Q: What does TM give for Ti4C2GeSn in No. 187 (remark: doubtful: it includes the strain energy of another functional's geometry)?
A: The ΔEf is -0.9 eV per atom.

Task: estimate the DFT (PBEsol) result for YGaGe in No. 156.
Answer: ΔEf -0.7 eV per atom

Task: estimate the MACE-MPA-0 (machine-learned potential) result for Mn4NiPd5Cu2 in No. 139.
Answer: ΔEf -0.2 eV per atom

Task: estimate the DFT (PBEsol) result for Cs2AuAs in No. 63.
Answer: ΔEf -0.5 eV per atom

Q: What does DFT (PBEsol) give for SrNb2O6 in Pbam?
A: The ΔEf is -2.9 eV per atom.

Q: What does DFT (r2SCAN) give for ZrTi3V6Ir2 in R3m?
A: The ΔEf is -0.4 eV per atom.

Q: What does hybrid DFT (HSE06) give for Ca2RuSi2 in C2/m (remark: doubtful: it includes the strain energy of another functional's geometry)?
A: The ΔEf is -0.6 eV per atom.

Task: estimate the SOGGA result for Y3GeTe2 in No. 71 (remark: doubtful: it includes the strain energy of another functional's geometry).
Answer: ΔEf -1.3 eV per atom

Task: estimate the DFT (r2SCAN) result for Cs2Li2SeS in P-1.
Answer: ΔEf -1.2 eV per atom

Q: What does r2SCAN+SOC give for MoIr2 in No. 141 (remark: doubtful: it includes the strain energy of another functional's geometry)?
A: The ΔEf is -0.3 eV per atom.

Q: What does DFT (r2SCAN) give for a 2D form of TiNiSnS3 in No. 11 (1 monolayer) (remark: doubtful: it includes the strain energy of another functional's geometry)?
A: The ΔEf is -0.8 eV per atom.

Task: estimate the PBEsol+D3 result for LaPS in No. 62 (remark: doubtful: it includes the strain energy of another functional's geometry).
Answer: ΔEf -1.8 eV per atom

Q: What does MACE-MPA-0 (machine-learned potential) give for Ba2CdTeO6 in Fm-3m?
A: The ΔEf is -2.1 eV per atom.

Q: What does hybrid DFT (HSE06) give for L21 CeCu2In (remark: doubtful: it includes the strain energy of another functional's geometry)?
A: The ΔEf is -0.5 eV per atom.

Q: What does DFT (r2SCAN) give for CdSn4Se5 in I4/m?
A: The ΔEf is -0.5 eV per atom.

Q: What does DFT (PBEsol) give for GaSb in No. 166?
A: The ΔEf is 0.0 eV per atom.
When GaSb (F-43m) is measured, the formation enthalpy is -41.9 kJ/mol.

Q: What does r2SCAN+rVV10 give for Ga7Te10 in No. 155?
A: The ΔEf is -0.4 eV per atom.
Experiment gives it a formation enthalpy of -958 kJ/mol (relying on a tabulated enthalpy of Ga₂Te₃, at 298 K, by the electromotive force method).

Q: What does optB86b-vdW give for YCu4P2 in No. 136 (remark: doubtful: it includes the strain energy of another functional's geometry)?
A: The ΔEf is -0.6 eV per atom.

Q: What does DFT-LDA give for LaNiCuSi2 in No. 129 (remark: doubtful: it includes the strain energy of another functional's geometry)?
A: The ΔEf is -0.7 eV per atom.

Task: estimate the hybrid DFT (HSE06) result for Ba3Sr2CaO6 in C2.
Answer: ΔEf -2.7 eV per atom

Task: estimate the PET-OMAD-S+D3(BJ) (machine-learned potential) result for WMoS2Te2 in No. 10.
Answer: ΔEf -0.5 eV per atom

Task: estimate the rMS-RPBEl result for BaRhIrSn2 in No. 119 (remark: doubtful: it includes the strain energy of another functional's geometry).
Answer: ΔEf -0.5 eV per atom

Q: What does PET-OMat-S (machine-learned potential) give for Sn2BiSbTe5 in Cm?
A: The ΔEf is -0.2 eV per atom.

Task: estimate the MACE-MPA-0 (machine-learned potential) result for AgCd2GaSe4 in No. 121.
Answer: ΔEf -0.6 eV per atom

Q: What does BEEF-vdW give for Sc2Co3Cu3Au in No. 8 (remark: doubtful: it includes the strain energy of another functional's geometry)?
A: The ΔEf is -0.3 eV per atom.

Task: estimate the MS0 result for TaN in No. 109 (remark: doubtful: it includes the strain energy of another functional's geometry).
Answer: ΔEf -1.1 eV per atom
Measurements on TaN (phase not stated) find a formation enthalpy of -58.2 kcal/mol (298 K).

Task: estimate the DFT (PBEsol) result for Al2Ga4N2P3As in No. 1.
Answer: ΔEf -0.4 eV per atom

Task: estimate the PET-OMAD-S (machine-learned potential) result for Rh8Al in No. 139.
Answer: ΔEf -0.2 eV per atom

Q: What does MS-PBEl give for Co8Fe4SiGe3 in No. 221 (remark: doubtful: it includes the strain energy of another functional's geometry)?
A: The ΔEf is -0.3 eV per atom.

Q: What does vdW-DF-C09 give for Sn2ZrTiS4Se4 in No. 2 (remark: doubtful: it includes the strain energy of another functional's geometry)?
A: The ΔEf is -0.9 eV per atom.

Task: estimate the r2SCAN+SOC result for TaTcIrAl in F-43m (remark: doubtful: it includes the strain energy of another functional's geometry).
Answer: ΔEf -0.8 eV per atom

Q: What does r2SCAN+D3(BJ) give for a 2D form of Zr2NbTe6 in No. 12 (1 monolayer)?
A: The ΔEf is -0.7 eV per atom.